## C18H8N4O2 (space group C2/m), +1% uniaxial strain along [100]
r2SCAN+D3(BJ) results
lattice constant a: 10.44 Å
lattice constant b: 15.95 Å
lattice constant c: 3.696 Å
density: 1.690 g/cm³
mean distance to the nearest neighbour: 1.201 Å
shortest distance from N to its first shell of neighbours: 1.310 Å
experiment: C18H8N4O2 (C2/m): a = 10.591, b = 16.035, c = 3.802 Å (296 K, X-ray diffraction, on the paper's own axes)